Within DFT (r2SCAN), silicon(IV) oxide (SiO2) (I41/amd) is found to have an average volume per atom of 8.5 Å3/atom. In the lab, SiO2 (P3221) shows a volume of 12.54 Å³/atom (diffraction).

GaN3Sc2 (Cmc21) was studied in DFT (PBEsol), where its average volume per atom equals 12.4 Å3/atom.

AuCoSi2 (Pmc21) was studied in SevenNet-0 (machine-learned potential), where its average volume per atom equals 14.3 Å3/atom.

Within DFT (PBEsol), CoNiPtRu (P4mm) is found to have an average volume per atom of 12.3 Å3/atom.

Mo3NaSe3 (P63/m) was studied in PET-OMAD-S (machine-learned potential), where its average volume per atom equals 20.5 Å3/atom.

Pd3P (Pnma) was studied in DFT (PBEsol), where its average volume per atom equals 14.3 Å3/atom. Measurements on Pd3P (Pnma) find a volume of 14.35 Å³/atom (diffraction).

ordered Sc0.8Al0.2N (R-3m) was studied in SevenNet-l3i5+D3(BJ) (machine-learned potential), where its average volume per atom equals 10.6 Å3/atom.

Within DFT (PBE), GeHfO8Zr2 (I-4) is found to have an average volume per atom of 11.2 Å3/atom.

distrontium copper trioxide (Sr2CuO3) (Immm) was studied in SevenNet-0 (machine-learned potential), where its average volume per atom equals 14.9 Å3/atom. As measured, it has a volume of 14.54 Å³/atom (diffraction).

ordered WS1.5Se0.5 (Cm) was studied in PET-OMAD-S+D3(BJ) (machine-learned potential), where its average volume per atom equals 17.1 Å3/atom.

Within DFT (PBEsol), ordered ZrSn0.5Ge0.5O4 (I-42m) is found to have an average volume per atom of 10.9 Å3/atom.

MnP-type NiSi (Pnma) was studied in DFT (PBE), where its average volume per atom equals 12.2 Å3/atom. Experimentally, it has a volume of 12.10 Å³/atom (diffraction).

Within DFT (PBEsol), Sn3CSi12 (P3m1) is found to have an average volume per atom of 20.7 Å3/atom.

Within SevenNet-0 (machine-learned potential), β-lithium metagallate is found to have an average volume per atom of 11.2 Å3/atom. Measurements on it find a volume of 10.75 Å³/atom (diffraction).

HfNb2O9Sr3 (Cmmm) was studied in MACE-MPA-0 (machine-learned potential), where its average volume per atom equals 13.8 Å3/atom.

Ge2HfSi4Ta2 (C222) was studied in PET-OMat-S (machine-learned potential), where its average volume per atom equals 15.7 Å3/atom.

Within MACE-MPA-0 (machine-learned potential), As2MoRbRu (I-4m2) is found to have an average volume per atom of 23.7 Å3/atom.

Within bond-order (force field), ordered Cd0.8Zn0.2Te (Imm2) is found to have an average volume per atom of 32.6 Å3/atom.

Within DFT (PBEsol), ordered PbSe0.125S0.375Te0.5 (I4/mmm) is found to have an average volume per atom of 30.1 Å3/atom.

Within PBE+D3(BJ), MoNbS4 (C2/m) is found to have an average volume per atom of 17.9 Å3/atom.

alpha-plumbous oxide was studied in DFT (LDA), where its average volume per atom equals 18.8 Å3/atom. In the lab, PbO (P4/nmm) shows a volume of 19.88 Å³/atom (300 K, diffraction).

Ni2Cu (P-3m1) was studied in DFT (PBE), where its average volume per atom equals 11.2 Å3/atom.

Within PBEsol+D3(BJ), spinel cadmium indium oxide (Fd-3m) is found to have an average volume per atom of 13.7 Å3/atom. Measurements on it find a volume of 13.75 Å³/atom (diffraction).

Within RPBE, HgTe (F-43m) is found to have an average volume per atom of 36.7 Å3/atom. When it is measured, the volume is 33.70 Å³/atom (diffraction).